DFT results

When cubic CsFeO₂ is calculated with r2SCAN+U, the volume per atom is 19.4 A^3/atom.
We ran r2SCAN on HgCdTe2 in I-42d and found that its volume per atom is 35.3 A^3/atom.
When hexagonal Ce5 Si3 in P6₃/mcm is calculated with r2SCAN+rVV10, the volume per atom is 26.9 A^3/atom.
When L21 ScPd₂In is calculated with r2SCAN, the volume per atom is 17.4 A^3/atom.
Experiment gives TiC (Fm-3m) a volume of 10.13 Å³/atom (diffraction). We ran r2SCAN+rVV10 on cubic titanium monocarbide and found that its volume per atom is 10.1 A^3/atom.
When tetragonal Ga1 La2 Pd2 in P4/mbm is calculated with r2SCAN, the volume per atom is 23.7 A^3/atom.
We ran r2SCAN+rVV10 on monoclinic B1 Br1 Mg2 N2 in C2/c and found that its volume per atom is 15.3 A^3/atom.
When GaAlAsP in R3m is calculated with r2SCAN+rVV10, the volume per atom is 21.4 A^3/atom.